Simulation summary

## YCa<sub>3</sub>O<sub>4</sub> (I4/mmm)
hybrid DFT (HSE06) results
crystal density: 4.14 g/cm^3
energy relative to the most stable decomposition products: 121 meV atom⁻¹

## Li3W2O7 (Cmc21), wavelength: 633, thickness: 10
r2SCAN+rVV10 results
lowest of the three principal plasma energies: 0.62 eV
second-largest principal plasma energy ħω_p as a fraction of the largest: 0.86
energy width ΔE of the transparent range above the lowest plasmon resonance: 2.06 eV
spectral reflectance at 633 nm: 7 %
localised surface plasmon Q factor (−ε<sub>1</sub>/ε<sub>2</sub>) for 633 nm light: 0.00
lightness in CIE L*a*b* colour space: 36

## GeAs (Pbam), (110) surface
DFT (r2SCAN) results
surface energy γ: 0.6 J m-2

## CuAu-ordered Ga<sub>2</sub>AsP (P-4m2)
r2SCAN+rVV10 results
cell volume per atom: 21 Å3/atom

## ThAlGa<sub>3</sub>BaN<sub>6</sub> (P1)
DFT (r2SCAN) results
highest longitudinal piezoelectric stress constant: 1.17 C/m²
maximum longitudinal piezoelectric coefficient d<sub>33</sub>: 13.6 pC/N
maximum longitudinal piezoelectric voltage coefficient: 68.6 mV m/N
largest shear component of the piezoelectric tensor d<sub>ij</sub>: 30.2 pC/N
hydrostatic piezoelectric strain constant: 1.9 pC/N
largest squared coupling factor of the longitudinal thickness mode: 3.7 %

## beta-TeO2 (Pbca)
DFT (r2SCAN) results
r2SCAN electron-phonon coupling constant λ at a doping of 0.05 electrons per atom: 1.19
r2SCAN logarithmically averaged phonon energy ħω_log with 0.05 added electrons per atom: 10.3 meV
r2SCAN-based critical temperature for superconductivity in anisotropic theory under n-type doping of 0.05 electrons per atom: 10.5 K
r2SCAN-calculated critical temperature for superconductivity at an electron doping level of 0.05 per atom: 10.6 K

## V<sub>4</sub>O<sub>9</sub> (Pnma)
r2SCAN+DMFT at 600 K with no U on the anions results
ratio of DMFT to DFT optical spectral weight up to 0.5 eV: 49 %
DMFT luminous transmittance of a 10 nm thick film: 83 %
DMFT solar absorptance of a flat metal surface: 80 %
absorption coefficient at a wavelength of 633 nm from dynamical mean-field theory: 7.9 per μm
reflectivity at 633 nm (DMFT): 14 %
energy gap of the paramagnetic phase in the DMFT optical-response calculation: 0.0 eV

## Al<sub>2</sub>MgSiO<sub>6</sub> (R3)
hybrid DFT (HSE06) results
cell volume per atom: 8 Å3/atom

## CuRu<sub>5</sub>V<sub>3</sub>Ge (R3m)
DFT (r2SCAN) results
incompressibility: 266 GPa

## Cd<sub>2</sub>AsI (Pmc2<sub>1</sub>)
Boltzmann equation in r2SCAN+rVV10 results
ratio of coherence conductivity κ<sub>c</sub> to total lattice thermal conductivity κ<sub>L</sub> at room temperature (BTE with the r2SCAN functional): 12.08 %
κ<sub>L</sub> anisotropy (max/min) at room temperature from the r²SCAN phonon BTE: 1.60
minimum over directions of the lattice thermal conductivity κ<sub>l</sub> at room temperature from r2SCAN Boltzmann transport: 0.58 W/mK
average relative linewidth ⟨Γ/ω⟩ at room temperature from the r2SCAN phonon Boltzmann equation: 5.61 %
direction-averaged lattice thermal conductivity κ<sub>L</sub> at room temperature from dispersion-corrected r2SCAN: 0.76 W/mK

## Pd<sub>2</sub>MgCaSr (Pnma)
DFT (r2SCAN) results
formation enthalpy: -0.5 eV per atom

## Zn<sub>5</sub>CdSe<sub>3</sub>S<sub>3</sub> (Pmm2)
hybrid DFT (HSE06) results
theoretical lowest direct bandgap: 2.42 eV
crystal density: 4.77 g/cm^3
energy relative to the most stable decomposition products: 26 meV atom⁻¹

## TlTiO<sub>5</sub>As (Pna2<sub>1</sub>)
r2SCAN+U results
incompressibility: 72 GPa

## SnCo<sub>2</sub>Zr<sub>2</sub>Te (P-4m2)
r2SCAN+rVV10 results
cell volume per atom: 18 Å3/atom

## CuLu<sub>3</sub>O<sub>6</sub> (P-1)
r2SCAN+U results
cell volume per atom: 12 Å3/atom

## zircon-type lutetium orthovanadate (I4<sub>1</sub>/amd)
hybrid DFT (HSE06) results
theoretical lowest direct bandgap: 4.48 eV
theoretical band gap including spin-orbit coupling: 4.48 eV
measured: optical gap 3.76 eV (at an unstated temperature, by optical absorption, on a single crystal), band gap 3.87 eV (luminescence excitation spectra)

## niobium arsenide (I4<sub>1</sub>md)
DFT (r2SCAN) results
width of the energy window where the principal components of Re ε differ in sign: 0.00 eV
chroma √(a*² + b*²): 3
lightness in CIE L*a*b* colour space: 75
a* value: 2
CIELAB yellow-blue coordinate b*: 2
α<sub>sol</sub> (flat surface): 49 %

## RuAsSe(100) (P-1)
r2SCAN+rVV10 results
surface energy γ: 1.2 J m-2

## Sn3GeO8 (Cmmm), (110) surface
DFT (r2SCAN) results
surface energy γ: 1.4 J m-2

## Zn<sub>2</sub>I<sub>5</sub>Cl (C2/c)
r2SCANh results
ε(0): 7

## BaTiSb (P4/nmm)
DFT (r2SCAN) results
light transmittance τ<sub>v</sub> of a layer of thickness 10 nm under daylight illumination: 47 %
localised surface plasmon Q factor (−ε<sub>1</sub>/ε<sub>2</sub>) for 555 nm light: 0.00
spectral reflectance at 555 nm: 36 %
reflectivity difference ΔR between polarisations at λ = 555 nm: 25 points

## ZrMnRbF<sub>7</sub>(010) (Cmcm), another cut of the same face
r2SCAN+U+rVV10 results
surface energy γ: 0.6 J m-2

## Ga<sub>2</sub>Cu (Fm-3m)
DFT (r2SCAN) results
magnetic moment per atom: 0.0 μ_B/atom

## LaRu2IrB2 (Cmmm)
DFT (r2SCAN) results
magnetic moment per atom: 0.0 μ_B/atom

## Bi2ZrTiO7 (P41), (112) surface
DFT (r2SCAN) results
surface energy γ: 0.8 J m-2

## Be<sub>4</sub>Ac<sub>3</sub>YO<sub>10</sub> (P1)
DFT (r2SCAN) results
remark: without LO-TO splitting
highest phonon wavenumber at q = 0 (without LO–TO splitting): 870 cm-1

## Zn7Ga24O4N26 (Imm2)
hybrid DFT (HSE06) results
theoretical lowest direct bandgap: 2.28 eV

## V<sub>3</sub>C<sub>8</sub>O<sub>6</sub> (P-31m)
DFT (r2SCAN) results
lowest of the three principal plasma energies: 0.11 eV
second-largest principal plasma energy ħω_p as a fraction of the largest: 1
α<sub>sol</sub> (flat surface): 69 %
light transmittance τ<sub>v</sub> of a layer of thickness 200 nm under daylight illumination: 18 %
localised surface plasmon Q factor (−ε<sub>1</sub>/ε<sub>2</sub>) for 555 nm light: 0.00
spectral reflectance at 555 nm: 17 %

## AgZn2BO4 (I-42m), (102) surface
DFT (r2SCAN) results
surface energy γ: 0.9 J m-2

## In<sub>2</sub>RhRu (Fm-3m)
r2SCAN+rVV10 results
formation enthalpy: -0.3 eV per atom

## MoV<sub>5</sub>Ca<sub>2</sub>Sr<sub>4</sub>O<sub>18</sub> (P4/mmm)
r2SCAN, for the best-conducting or the mean polarisation results
first plasmon energy E<sub>p</sub> (best-conducting or mean polarisation): 1.67 eV

## CoMn<sub>7</sub> (Im-3m)
DFT (r2SCAN) results
crystal density: 6.58 g/cm^3
energy relative to the most stable decomposition products: 66 meV atom⁻¹
atomisation energy per atom: 3.43 eV per atom
electronic DOS g(E<sub>F</sub>): 0.84 per eV per atom